DFT results

At the r²SCAN+U level, rhodonite (MnSiO3) shows a mean atomic volume of 11.7 Å³/atom. Measurements on it find a volume of 11.60 Å³/atom (diffraction).

According to r2SCAN meta-GGA, Sr2ZnTeO6 (C2/m) has a mean atomic volume of 12.6 Å³/atom.